DFT results

## orthorhombic Rb₂NiBrCl₂I [Amm2]
DFT (r2SCAN) results
mean atomic volume: 35 Å3/atom

## Cd3PtAu2 [P4/mmm]
PET-OMAD-S (machine-learned potential) results
remark: without LO-TO splitting
top zone-centre optical mode: 159 cm-1

## triclinic C₁₄H₁₄N₄O₄ [P-1], +3% equibiaxial strain in (001)
rVV10 results
mean atomic volume: 9 Å3/atom
experiment: unstrained C14H14N4O4 (P-1): volume = 9.93 Å³/atom (298 K, diffraction)

## MnCd7SeTe7 [Pmm2]
DFT (r2SCAN) results
ΔEf: -0.6 eV per atom